{"formula": "Hf5Sn3", "sg": "P63/mcm", "xc": "vdW-DF3-opt2", "E_f [eV atom⁻¹]": -0.40}
{"formula": "monoclinic Ga2BaGe2O8", "sg": "P21/c", "xc": "r2SCAN", "E_f [eV atom⁻¹]": -2.21}
{"formula": "cubic CdYb2S4", "sg": "Fd-3m", "xc": "rev-vdW-DF2", "E_f [eV atom⁻¹]": -1.43}
{"formula": "skutterudite Ru4CeP12", "xc": "PBE", "E_f [eV atom⁻¹]": -0.71}
{"formula": "vacancy-ordered double perovskite cesium hexaiodotellurate", "xc": "PBEsol", "E_f [eV atom⁻¹]": -0.83}
{"formula": "B19 TiPt", "sg": "Pmma", "xc": "r2SCAN+D3", "E_f [eV atom⁻¹]": -1.01}
{"formula": "rhombohedral B6O (hexaboron monoxide)", "sg": "R-3m", "xc": "r2SCAN+D4", "E_f [eV atom⁻¹]": -0.76}
{"formula": "tetragonal NdVO4 (neodymium orthovanadate)", "sg": "I41/amd", "xc": "r2SCAN+D3", "E_f [eV atom⁻¹]": -3.26}
{"formula": "orthorhombic Sn2ZnNa2S6", "sg": "Fdd2", "xc": "optB86b-vdW", "E_f [eV atom⁻¹]": -0.74}
{"formula": "gamma-germanium(IV) nitride", "sg": "Fd-3m", "xc": "vdW-DF2", "E_f [eV atom⁻¹]": 0.32, "experimental value": "Ge3N4 (phase not stated): formation enthalpy -65.3 kJ/mol, or -0.0967 eV/atom (298 K)"}
{"formula": "tetragonal Ga3Co", "sg": "P42/mnm", "xc": "B3LYP", "E_f [eV atom⁻¹]": -0.10, "experimental value": "formation enthalpy -117.6 kJ/mol, or -0.3047 eV/atom (powder, 298 K, direct synthesis calorimetry)"}
{"formula": "zircon-type yttrium chromate(V)", "xc": "BLYP", "E_f [eV atom⁻¹]": -2.81}
{"formula": "portlandite hydrated lime", "xc": "r2SCAN+D3", "E_f [eV atom⁻¹]": -2.05, "experimental value": "formation enthalpy -986.1 kJ/mol (298.15 K, assessed experimental reference value)"}
{"formula": "orthorhombic SnMgSrSe4", "sg": "Fdd2", "xc": "SCAN", "E_f [eV atom⁻¹]": -1.23}
{"formula": "Fe3Al", "sg": "Fm-3m", "xc": "PBEsol", "E_f [eV atom⁻¹]": -0.16, "experimental value": "formation enthalpy -78 kJ/mol (assessed experimental data)"}
{"formula": "hexagonal Co3V", "sg": "P63/mmc", "xc": "PBE+D3", "E_f [eV atom⁻¹]": -0.21}
{"formula": "zircon-type holmium vanadate", "xc": "PBE+U", "E_f [eV atom⁻¹]": -3.20}
{"formula": "monoclinic Ga3CuK2Se6", "sg": "C2/c", "xc": "r2SCAN+rVV10", "E_f [eV atom⁻¹]": -0.94}
{"formula": "double perovskite Ba2MgWO6", "sg": "Fm-3m", "xc": "vdW-DF2", "E_f [eV atom⁻¹]": -3.10}
{"formula": "Fe3P", "sg": "I-4", "xc": "HSE06+D3", "E_f [eV atom⁻¹]": -0.29, "experimental value": "formation enthalpy -39 kcal/mol, or -0.423 eV/atom (298 K)"}
{"formula": "linnaeite (cobalt(II,III) sulfide)", "xc": "rVV10", "E_f [eV atom⁻¹]": -0.48, "experimental value": "formation enthalpy -360 kJ/mol (298 K, thermochemical tables)"}
{"formula": "Cr2GaC", "sg": "P63/mmc", "xc": "HSEsol", "E_f [eV atom⁻¹]": -0.02}
{"formula": "zinc-blende AlAs", "sg": "F-43m", "xc": "MS2", "E_f [eV atom⁻¹]": -0.62, "experimental value": "formation enthalpy -27.8 kcal/mol (298 K)"}
{"formula": "Cs4Ge(P2Se6)2", "sg": "Pca21", "xc": "HSE06", "remark": "it relaxed far from the starting structure", "E_f [eV atom⁻¹]": -0.66}
{"formula": "Cs2SnP2Se6", "sg": "P21/c", "xc": "PBE", "E_f [eV atom⁻¹]": -0.63}
{"formula": "SrIn2O4", "sg": "Pnma", "xc": "optB88-vdW", "E_f [eV atom⁻¹]": -2.21}
{"formula": "monoclinic Mo4Y2O15", "sg": "P21/c", "xc": "PBE+D3", "remark": "D3 may have made this false", "E_f [eV atom⁻¹]": -2.45}
{"formula": "A15 PbNb3", "xc": "r2SCAN0", "E_f [eV atom⁻¹]": -0.10, "experimental value": "formation enthalpy -41.6 kJ/mol (high-temperature direct synthesis calorimetry)"}
{"formula": "FeSb2O4", "sg": "P42/mbc", "xc": "r2SCAN+D3", "remark": "D3 may have made this false", "E_f [eV atom⁻¹]": -1.40}
{"formula": "B3 aluminium antimonide", "xc": "r2SCAN+D3", "E_f [eV atom⁻¹]": -0.23, "experimental value": "formation enthalpy -50.2 kJ/mol"}
{"formula": "C15 ZrCr2", "sg": "Fd-3m", "xc": "optB86b-vdW", "E_f [eV atom⁻¹]": -0.04}
{"formula": "orthorhombic Nb2K4S11", "sg": "Pca21", "xc": "PBE", "E_f [eV atom⁻¹]": -0.93}